Simulation summary

Sr3NiAg (#2), neutral B interstitial defect (B_{i}), supercell size: 30 atoms / r2SCAN / largest displacement magnitude among host-lattice atoms 1.529 Å
orthorhombic magnesium germanium nitride, P substituting for N (P_{N}) (site 2 of 2), substituted fraction x = 1/16 / DD-r²SCANH / computed max. energy gap near EF 4.187 eV / computed HOMO-LUMO gap 4.187 eV [measured: MgGeN2 (Pna21): band gap 4.28 eV (film, optical transmittance)]
Au2SbTe(11-20) surface (#166), slab thickness = 8.1 Å / HSE06 / computed VBM–CBM gap 0.00 eV
marcasite-type osmium ditelluride(010) surface, slab thickness = 16.0 Å / LDA (remark: doubtful: it includes the strain energy of another functional's geometry) / surface formation energy 1.36 J m⁻²
GeTe (germanium telluride) (#83), (110) slab, slab thickness = 13.8 Å / vdW-DF3-opt2 (remark: doubtful) / work function 4.68 eV [measured: GeTe (R3m): work function 4.8 eV (2e+20 carriers per cm³, p-type, from Al-Al2O3-GeTe junction, tunnelling)]
IrCoCu2Al6 (#156), neutral Co vacancy (V_{Co}), 40-atom cell, chemical potentials of the pure elements / PBEsol / formation energy E_f 1.82 eV
Ti5FeN6(010) surface (#12), slab thickness = 8.9 Å / MACE-MPA-0 (machine-learned potential) (remark: not the ground state) / surface formation energy 2.28 J m⁻²
TiTaIr2(110) surface (#123), slab thickness = 6.1 Å / r²SCAN+SOC / work function 4.56 eV
Ba2In(100) surface (#62), slab thickness = 7.8 Å / PBEsol / D(E) averaged from about 0.2 eV below to about 0.2 eV above EF 1.166 states/eV per atom
HfTi2Ni2Si3 (Pm), neutral Hf-on-Ni antisite (3-fold site), 32-atom cell / WC / D(E) averaged from about 0.4 eV below to about 0.4 eV above EF 0.722 states/eV per atom
Ti4Cu2AlPt3 (#38) / PET-OMat-S (machine-learned potential) / transverse wave speed cT in a polycrystalline solid 2.330 km s⁻¹ / Debye temperature derived from elastic moduli 316.3 K
Ni10Sn3 (#176) / HSE06 / formation enthalpy -0.08 eV atom⁻¹
HfAg8 (#139) / MACE-MPA-0 (machine-learned potential) / stiffness matrix element C44 44.77 GPa / maximum zone-centre vibrational frequency of the computational cell 137.9 cm^-1 / VRH Poisson's ratio 0.365 / longitudinal sound velocity vl (polycrystalline) 3.450 km s⁻¹ / transverse wave speed cT in a polycrystalline solid 1.588 km s⁻¹ / Debye temperature derived from elastic moduli 202.2 K
CaCoNiGe2 (#119) / PBEsol / lowest zone-center optical phonon frequency (negative if imaginary) 125.2 cm^-1
Co3Cu3Al8 (#2) / SOGGA11 / D(E) averaged from about 0.4 eV below to about 0.4 eV above EF 0.385 states/eV per atom
Ag2IrCu21 (P2/m) / PET-MAD-S 1.6 (machine-learned potential) / transverse wave speed cT in a polycrystalline solid 2.302 km s⁻¹ / Debye temperature derived from elastic moduli 334.6 K
Pt6CuSb (Fm-3m), Ge substituting for Sb, 1 in 4 / HSE06 / substitutional energy -0.22 eV
CoAu5InSn (#6) / HISS / computed VBM–CBM gap 0.00 eV
BaPd2Ge (#166) / r²SCAN+rVV10 / computed VBM–CBM gap 0.00 eV
Co2NiPt2 (#38) / r2SCAN / D(E) averaged from about 0.4 eV below to about 0.4 eV above EF 0.817 states/eV per atom / spin polarisation in the vicinity of the Fermi level -62.57 % / Hill shear modulus 89.10 GPa / aggregate Young's modulus Y (VRH) 236.5 GPa / maximum atom-resolved spin moment 2.146 μ_B / excess enthalpy over a mechanical mixture of I4/mmm Co2Pt3 and I4/mmm Co2Ni3 1.406 meV per atom
Cs2BaI4 (C2/m), (010) surface, 7.6 Å film / r2SCAN / avg. NN distance rNN 3.495 Å / z_max − z_min of the slab's atomic positions 5.845 Å / shortest nearest-neighbor distance 3.313 Å
MnPt6Zn5(010) surface (#65), slab thickness = 6.0 Å / PBEsol+DMFT (remark: not the ground state) / largest screened d-shell local moment in the paramagnetic phase 3.850 μ_B / maximum instantaneous local moment of a d shell 3.958 μ_B
MoIr, (110)-oriented film, around 10 Å thick, {100} surface in the parent cubic setting, substitutional Co on the outermost Ir sites / PBEsol (remark: doubtful) / net magnetic moment μ 0.13 μ_B/atom
Ni2GaP (P21/c), (001) surface, 7.8 Å film / HSE06 / work function 4.67 eV
ZrTi3V2C6 (#12) / MACE-MPA-0 (machine-learned potential) / atomic volume 10.2 Å³ per atom
LaAuZnAs2(11-20) surface (#156), slab thickness = 4.3 Å / vdW-DF2 / E_vac − E_VBM 4.18 eV
YPt2Cu2 (#139) / PBEsol (remark: without LO-TO splitting) / highest-frequency Γ mode without LO–TO splitting 202 cm^-1
Sr3Cu2O5(010) surface (#71), slab thickness = 5.9 Å / GAM / electron affinity χ 3.36 eV
LaZr2Ir2 (#139), neutral La-on-Zr antisite (La_{Zr}), 25-atom cell, chemical potentials of the pure elements / vdW-DF-C09 (remark: doubtful: it includes the strain energy of another functional's geometry) / formation energy E_f 1.14 eV
Ba2ZnAsSb (#11) / HISS / computed smallest valence-to-conduction band gap at the same k-point 1.137 eV
Cu2ZnSiS3Se(010) surface (#8), slab thickness = 3.7 Å / HSE06 / avg. NN distance rNN 2.206 Å / z_max − z_min of the slab's atomic positions 3.455 Å / shortest nearest-neighbor distance 2.157 Å
IrRhIn2 (#123), neutral Rh-on-In antisite (Rh_{In}), supercell size: 32 atoms / PBEsol / D(E) averaged from about 0.4 eV below to about 0.4 eV above EF 0.535 states/eV per atom